- FeO2Zn (space group P4/mmm): r2SCAN meta-GGA density of states at the Fermi level 0.597 states/eV per atom, mean Fermi speed 2.130 10⁵ m/s, spin polarization near the Fermi level -97.83 %, largest local spin magnetic moment μ_spin 3.498 Bohr magnetons
- 1T-Se2Sn, [1-100] axis strained uniaxially by +0.5%: r2SCAN+rVV10 volume per atom 26.4 Å^3/atom [observed: unstrained Se2Sn (P-3m1): volume 25.64 Å³/atom (diffraction)]